Calculated properties

r2SCAN+rVV10 shifted to the HSE06 gap predicts that triclinic C26H34N8NiO6S2 in P-1, triclinic has a long-wavelength index of refraction of 1.82, an optical permittivity ε_opt of 3.31, an index of refraction n for 589 nm light of 1.91, a double refraction at long wavelengths of 0.535, a Δn(589 nm) of 0.686 and a lowest photon energy with direct absorption coefficient α_dir ≥ 1 μm⁻¹ of 2.85 eV.
r2SCAN shifted to the HSE06 gap predicts that monoclinic HfNa2Se3 in C2/m, monoclinic has a long-wavelength index of refraction of 2.50, an optical permittivity ε_opt of 6.26, an index of refraction n for 589 nm light of 2.76, a double refraction at long wavelengths of 0.156, a Δn(589 nm) of 0.260 and a lowest photon energy with direct absorption coefficient α_dir ≥ 1 μm⁻¹ of 2.88 eV.
r2SCAN+U shifted to the HSE06 gap predicts that orthorhombic BaNiO2 in Cmcm, orthorhombic has a long-wavelength index of refraction of 2.10, an optical permittivity ε_opt of 4.43, an index of refraction n for 589 nm light of 2.20, a double refraction at long wavelengths of 0.184, a Δn(589 nm) of 0.256 and a lowest photon energy with direct absorption coefficient α_dir ≥ 1 μm⁻¹ of 2.89 eV.
r2SCAN+rVV10 shifted to the HSE06 gap predicts that tetragonal BrCl3Cs2Yb in I4mm, tetragonal has a long-wavelength index of refraction of 1.66, an optical permittivity ε_opt of 2.75, an index of refraction n for 589 nm light of 1.69, a double refraction at long wavelengths of 0.010, a Δn(589 nm) of 0.018 and an Abbe coefficient of 22.
r2SCAN+U shifted to the HSE06 gap gives triclinic B4Fe3O12Pa in P1, triclinic a long-wavelength index of refraction of 2.07, an optical permittivity ε_opt of 4.28, an index of refraction n for 589 nm light of 1.77, a double refraction at long wavelengths of 0.149, a Δn(589 nm) of 0.670 and a lowest photon energy with direct absorption coefficient α_dir ≥ 1 μm⁻¹ of 1.47 eV.
r2SCAN+rVV10 shifted to the HSE06 gap gives orthorhombic ordered BaSe0.75S0.25 in Cmmm, orthorhombic a long-wavelength index of refraction of 2.17, an optical permittivity ε_opt of 4.71, an index of refraction n for 589 nm light of 2.29, a double refraction at long wavelengths of 0.001, a Δn(589 nm) of 0.001 and an Abbe coefficient of 11.
r2SCAN shifted to the HSE06 gap + spin-orbit coupling predicts that monoclinic BiSe3Y in P2_1/m, monoclinic has a long-wavelength index of refraction of 3.18, an optical permittivity ε_opt of 10.1, an index of refraction n for 589 nm light of 3.56, a double refraction at long wavelengths of 0.304, a Δn(589 nm) of 0.371 and a lowest photon energy with direct absorption coefficient α_dir ≥ 1 μm⁻¹ of 1.31 eV.
r2SCAN shifted to the HSE06 gap gives cubic yttrium fluoride in Pm-3m, cubic a long-wavelength index of refraction of 1.36, an optical permittivity ε_opt of 1.86, an index of refraction n for 589 nm light of 1.37, an Abbe coefficient of 90, a lowest photon energy with direct absorption coefficient α_dir ≥ 1 μm⁻¹ of 9.70 eV and a computed offset of the absorption onset above the band gap of 0.44 eV. Experiment gives YF3 (Pnma) a refractive index of 1.46 (at 2500 nm) and an electronic permittivity of 2.453 (along c, 295 K, polarized infrared reflectance).